Computed values

orthorhombic calcium silicon nitride by B3LYP -> theoretical bandgap energy 5.11 eV [observed: optical gap = 4.16 eV (orthorhombic, approximate value, diffuse reflection spectrum)]
CsTmCdTe3 (Cmcm) by r²SCANh (remark: 4f levels left out) -> theoretical bandgap energy 2.43 eV [observed: band gap = 2.01 eV (orthorhombic)]
LiCu₃TiS₄ (P4̄3m) by DFT (LDA) -> theoretical bandgap energy 1.53 eV [observed: band gap = 2.23 eV (powder, diffuse reflectance)]
Zn₃P₂S₈ (P4̄n2) by RPBE -> theoretical bandgap energy 2.30 eV [observed: band gap = 3.12 eV (optical)]